According to PBEsol+DMFT, Ni2Sb2Sr [No. 139] has a calculated band gap of 0.0 eV.
According to r²SCAN+rVV10, Bi2GeTe4 [No. 166] (ε_biax = -1% in the (10-10) plane) has a volume of 32 Å³/atom. When unstrained Bi2GeTe4 (R-3m) is measured, the volume is 29.61 Å³/atom (diffraction).